Calculated properties

V2SSe3 [Pmm2] by HISS => highest spin moment of any atom 1.665 Bohr magnetons
MnLi4Au [Cmmm] by HSE03 (remark: not the ground state) => net spin moment 0.00 μB/atom
ZrVMoGa4 [I-4m2] by PET-OMAD-S (machine-learned potential) => E_f -0.41 eV atom⁻¹
Na2HgSiSe3Te [Cm] by GGA-PBEsol => effective mass of electrons 0.14 m0
RbTaP2O8 [C2/m] by r²SCAN (remark: doubtful) => directionally averaged hole effective mass (harmonic mean) 3.584 m0
Mo2P3 [C2/m] by PET-OMat-S (machine-learned potential) => E_f -0.51 eV atom⁻¹
tetragonal CaPtGa₆ [P4/mmm, no. 123] by HSE => average DOS within approximately ±0.2 eV of the Fermi level 0.224 states/eV per atom
BiSbTe₃, 2D slab, uniaxial strain of +1% parallel to the shortest primitive vector by GGA-PBEsol => in-plane transverse strain -0.268 %
trigonal Pd₃V₂S₈ [P3̄m1, no. 164] by GGA-PBEsol (remark: doubtful: it includes the strain energy of another functional's geometry) => E_f -0.59 eV atom⁻¹
cubic Pb₃ZnS₄ [P4̄3m, no. 215] by HSE => E_f -0.42 eV atom⁻¹
MnNbO3 [R-3c] by HSE => net spin moment 0.80 μB/atom
Nb2Ge [I4/mcm] by PET-MAD-S 1.6 (machine-learned potential) => lowest zone-center optical phonon frequency (negative if imaginary) 126.2 cm⁻¹
WAlO4 [Cmmm], +1.5% uniaxial strain along [010] by PET-OMAD-S (machine-learned potential) => volume per atom 10.0 Å³/atom [expt.: unstrained WAlO4 (C2/m): volume = 9.78 Å³/atom (diffraction)]
monoclinic SrAl₂O₄ [P2₁, no. 4], -1.5% biaxial strain in (010), no Poisson relaxation by HSE => E_onset (α = 10 μm⁻¹) 7.457 eV, R(589 nm) 5.745 %, refractive index n (λ = 589 nm) 1.631, imaginary refractive index (589 nm) 0.000, refractive index n (λ = 193 nm) 1.849, imaginary refractive index (193 nm) 0.009 [expt.: unstrained SrAl2O4 (P21): refractive index = 1.663 (at 589 nm, greatest principal value)]
RuSn8 [P-62m] by r²SCAN => average DOS within approximately ±0.2 eV of the Fermi level 0.560 states/eV per atom
Co2ClI5 [Amm2] by PBEsol+DMFT => computed VBM–CBM gap 0.57 eV
Ba2UCoS6 [Fm-3m] by GGA-PBEsol => calculated density 5.814 g/cm3, mean distance to the closest neighbouring atom 2.509 angstrom, lattice constant a 9.557 angstrom, average distance from the Co site to its 6 nearest neighbors 2.259 angstrom
orthorhombic MgGa₂GeN₄ [Pmm2, no. 25], fixed MgGa₂SnN₄ cell by r²SCAN => mean distance to the closest neighbouring atom 1.927 angstrom, average distance from the Ge site to its 4 nearest neighbors 1.937 angstrom
hexagonal SrO [P6₃/mmc, no. 194] by N12 (remark: doubtful) => ν (Hill average) 0.336, v_L (polycrystal) 5.106 km s⁻¹ [expt.: SrO (Fm-3m): Poisson's ratio = 0.235 (isotropic average of measured elastic constants), longitudinal speed of sound = 5.761 km/s (240 K, Hill average of single-crystal elastic constants)]
monoclinic C₁₈H₁₄N₂S₄ [P2₁/c, no. 14] by rVV10 => directionally averaged hole effective mass (harmonic mean) 4.081 m0
triclinic C₁₂H₁₂N₂Te₂ [P1̄, no. 2], at 8 GPa by rVV10 (remark: without LO-TO splitting) => highest optical phonon frequency at Γ 3234 cm⁻¹
YFe2GeP [I4mm] by TPSS => computed VBM–CBM gap 0.00 eV
tetragonal NpSn₃ [P4/mmm, no. 123], under biaxial strain of +1.5% in the (100) plane by MACE-MPA-0 (machine-learned potential) => volume per atom 26.0 Å³/atom [expt.: unstrained NpSn3 (Pm-3m): volume = 24.77 Å³/atom (diffraction)]
NaReF6 [Fm-3m] by SCAN+rVV10 => spin polarization ratio near the Fermi energy 100 %, highest spin moment of any atom 1.631 Bohr magnetons